How well do first-principles methods describe YbPt2 (Fd-3m)?

### Volume
| source | value | notes |
|---|---|---|
| expt. | 16.75 Å³/atom | diffraction |
| expt. | 17.90 Å³/atom | diffraction |
| GGA-PBEsol | 17.72 Å³/atom | calculated |
| r2SCAN-L | 18.53 Å³/atom | calculated |
| r2SCAN+D4 | 18.25 Å³/atom | calculated |
| r²SCAN | 18.41 Å³/atom | calculated |
| PET-OMat-S (machine-learned potential) | 18.48 Å³/atom | calculated |

### Lattice constant a
| source | value | notes |
|---|---|---|
| expt. | 7.381 Å | diffraction |
| r²SCAN | 7.576 Å | calculated |